Calculated properties

cubic BaTiO3 (#221), under biaxial strain of +0.75% in the (001) plane / rigid-ion Morse (force field) / strain energy 0.913 meV per atom / average in-plane stress (σ_xx + σ_yy)/2 (tensile > 0) 1.506 GPa
W2GeSi3 (#8) / WC (remark: doubtful: it includes the strain energy of another functional's geometry) / formation energy per atom -0.29 eV per atom
KSe4Cl (#216), external pressure of 4.5 GPa / r²SCAN / N(E) within ~0.2 eV of E_F 1.031 states/eV per atom
LiCu7O4 (#12) / r²SCAN / average volume per atom 12.6 A^3/atom
AgIn2 (#166) / AM05 / theoretical energy gap 0.00 eV [measured: AgIn2 (C16, I4/mcm): band gap = 0 eV (a metal, no gap)]
BaGe2V2O8 (#164) / PBE+U / formation energy per atom -2.38 eV per atom
AgMgHBr2 (#10), with the lattice vectors of NaMgHBr2 / PBEsol / average distance from each atom to its closest neighbor 2.475 Å / average Ag-site bond length (8 nearest neighbors) 3.136 Å
BiAsN2F2 (#15), +1.5% [001]/[010] shear strain / PBE+D3 (remark: doubtful: the k-points may have missed a band edge, or a crossing of bands) / hole effective mass (harmonic mean over directions) 0.702 m₀
Ge2SnTiO6 (Pmm2) / SevenNet-l3i5 (machine-learned potential) (remark: without LO-TO splitting) / maximum zone-center phonon frequency (no LO-TO splitting) 877 1/cm
VNbMo2O10 (#99), +2.4% [001]/[100] shear strain / r²SCAN / total magnetic moment per atom 0.01 Bohr magnetons per atom
Cu2ZnSnS3Se (#1), +2.4% [010] uniaxial strain / PBE0 / theoretical energy gap 1.84 eV
3C-SiC / PBEsol (remark: without LO-TO splitting) / maximum zone-center phonon frequency (no LO-TO splitting) 786 1/cm [measured: highest zone-centre phonon = 797.5 cm⁻¹ (3C (zinc blende), 292 K, FTIR reflectance)]
Sc2Ta2Al3GaSi4 (#5), under biaxial strain of -3% in the (001) plane / PBE / unit-cell edge length a 8.835 Å / unit-cell edge length b 8.362 Å / c-axis lattice parameter 5.171 Å / ρ_calc 6.214 g/cm^3 / average distance from each atom to its closest neighbor 2.628 Å / smallest first-neighbour distance of gallium 2.641 Å
BaCdPF (P4/nmm), +4.5% biaxial strain in the (001) plane / PBE / strain energy 22.97 meV per atom / average in-plane stress (σ_xx + σ_yy)/2 (tensile > 0) 3.349 GPa
MnP-type ZrTe (Pnma) / revTPSS / formation energy per atom -0.98 eV per atom
Pt2ReGa (Fm-3m), on the lattice of Pt2MnGa / PBEsol / total magnetic moment per atom 0.00 Bohr magnetons per atom
ScTaSe2Te2 (#156), -2% [11-20] uniaxial strain / PBE+D3(BJ) (remark: doubtful: the k-mesh, or the interpolation on it, may be too coarse) / N(E) within ~0.2 eV of E_F 0.637 states/eV per atom
NbAl5 (#182) / PBE (remark: doubtful) / N(E) within ~0.4 eV of E_F 0.505 states/eV per atom
Ge4SSe2Te (#6), uniaxial ε_[010] = -2.25%, ε_⊥ = 0 / B3PW91 / theoretical energy gap 1.25 eV
Hf3ZrO8 (#111) / r²SCAN / average volume per atom 11.1 A^3/atom
Bi2As4SeTe8 (Cm), on the lattice of Bi2Sb4SeTe8 / LDA (remark: doubtful: the gap is so narrow that the bands may be inverted) / hole effective mass (harmonic mean over directions) 0.459 m₀
HfTi2W3N6 (#156) / rev-vdW-DF2 / N(E) within ~0.4 eV of E_F 0.379 states/eV per atom
zinc-blende SnGe, external pressure of 6 GPa / PW91 (remark: doubtful: it includes the strain energy of another functional's geometry) / H − H(Pmma) -29.90 meV per atom
Y2TaNbO8 (C2), +2.4% biaxial strain in the (010) plane, other dimensions held / PBEsol / theoretical lowest direct bandgap 3.825 eV
FePtNi6 (Cmcm), +0.75% biaxial strain in the (010) plane / rVV10 / total magnetic moment per atom 0.85 Bohr magnetons per atom
K2NaBiF6 (P4/mmm), at 1.5 GPa / PBEsol / unit-cell edge length a 4.456 Å / c-axis lattice parameter 9.042 Å / ρ_calc 3.924 g/cm^3 / average distance from each atom to its closest neighbor 2.315 Å / smallest first-neighbour distance of sodium 2.228 Å / distance from sodium to the furthest atom in its first coordination sphere 2.323 Å
rock-salt LaS, external pressure of 0.5 GPa / PBEsol / average volume per atom 24.3 A^3/atom [measured: LaS (Fm-3m) at ambient pressure: volume = 24.24 Å³/atom (diffraction)]
Cd4P6ICl (#5), under biaxial strain of -1.6% in the (010) plane / GLLB-SC / hole effective mass (harmonic mean over directions) 0.513 m₀
Hg2Be3S4Se (#160) / PBEsol / average volume per atom 18.7 A^3/atom
MgTi2O5 (#59) / PBE / energy difference ΔE with respect to the Cmcm phase 142.4 meV per atom
WMoO6 (#38), +1.5% [010] uniaxial strain / LDA / average volume per atom 13.7 A^3/atom
Li2ScVRh4 (#166) / MS2 (remark: doubtful: it includes the strain energy of another functional's geometry) / formation energy per atom -0.44 eV per atom